Simulation summary

PbSiGe2 (Pmm2), +1.5% biaxial strain in the (001) plane, other dimensions held by LAK -> density of states within about 0.2 eV of the Fermi level 0.049 states/eV per atom
TaNbRu2Cu4 (Pmm2, #25) by vdW-DF-C09 -> density of states within about 0.2 eV of the Fermi level 0.679 states/eV per atom
Au4In3Sb3 (P3m1, #156) by GGA-PBEsol -> density of states within about 0.2 eV of the Fermi level 0.367 states/eV per atom
Co3CuNi4 (Cm, #8), +3% biaxial strain parallel to (001), zero out-of-plane strain by r²SCAN -> density of states within about 0.2 eV of the Fermi level 0.938 states/eV per atom, spin polarisation near the Fermi level -69.05 %, largest spin moment on one atom 2.058 μB, energy relative to the unstrained cell 28.50 meV/atom, mean in-plane stress, positive in tension 13.00 GPa
Fe5Cd (Cmmm) by HISS (remark: doubtful: the run may have ended in a false, metastable or unconverged electronic or spin state) -> density of states within about 0.2 eV of the Fermi level 0.345 states/eV per atom, spin polarisation near the Fermi level -34.00 %, largest spin moment on one atom 3.276 μB
SrAuSn3 (I4mm, #107) by WC -> density of states within about 0.2 eV of the Fermi level 0.321 states/eV per atom
Cu3CS4 (I-42m, #121) by r²SCAN+D3(BJ) -> density of states within about 0.2 eV of the Fermi level 0.618 states/eV per atom
TiNbSb (I4mm) by r²SCAN+rVV10 -> density of states within about 0.2 eV of the Fermi level 0.553 states/eV per atom, mean Fermi velocity 3.891 10⁵ m/s
Ni2In3 (P-3m1, #164), under uniaxial strain of +2.4% in the [0001] direction, other dimensions fixed by r²SCAN -> density of states within about 0.2 eV of the Fermi level 0.312 states/eV per atom, uniaxial stress, positive in tension 4.650 GPa
CoPd3 (I4/mmm, #139) by DFT-LDA -> density of states within about 0.2 eV of the Fermi level 1.121 states/eV per atom, mean Fermi velocity 2.998 10⁵ m/s, spin polarisation near the Fermi level -55.99 %, largest spin moment on one atom 2.019 μB, magnetocrystalline anisotropy (positive for an easy axis) 0.057 meV/atom, magnetocrystalline anisotropy per volume (positive for an easy axis) 0.680 MJ/m³ [measured: Co0.25Pd0.75 (alloy, Fm-3m): magnetic anisotropy constant = 0.07 MJ/m³ (perpendicular film anisotropy Ku = MsHk/2, 50 nm sputtered film on MgO seed, nominal composition, approximate); CoPd3 (alloy, Fm-3m): ordered moment = 2 μB (for Co, neutron diffuse scattering)]
LuNiGa5 (P4/mmm, #123) by GGA-PBEsol -> density of states within about 0.2 eV of the Fermi level 0.367 states/eV per atom, shear modulus (Hill average) 50.25 GPa, Young's modulus (Hill average) 128.0 GPa, elastic constant C11 182.3 GPa, elastic constant C12 35.47 GPa, elastic constant C13 59.77 GPa
IrCu6 (R-3m) by GGA-PBEsol -> density of states within about 0.2 eV of the Fermi level 0.412 states/eV per atom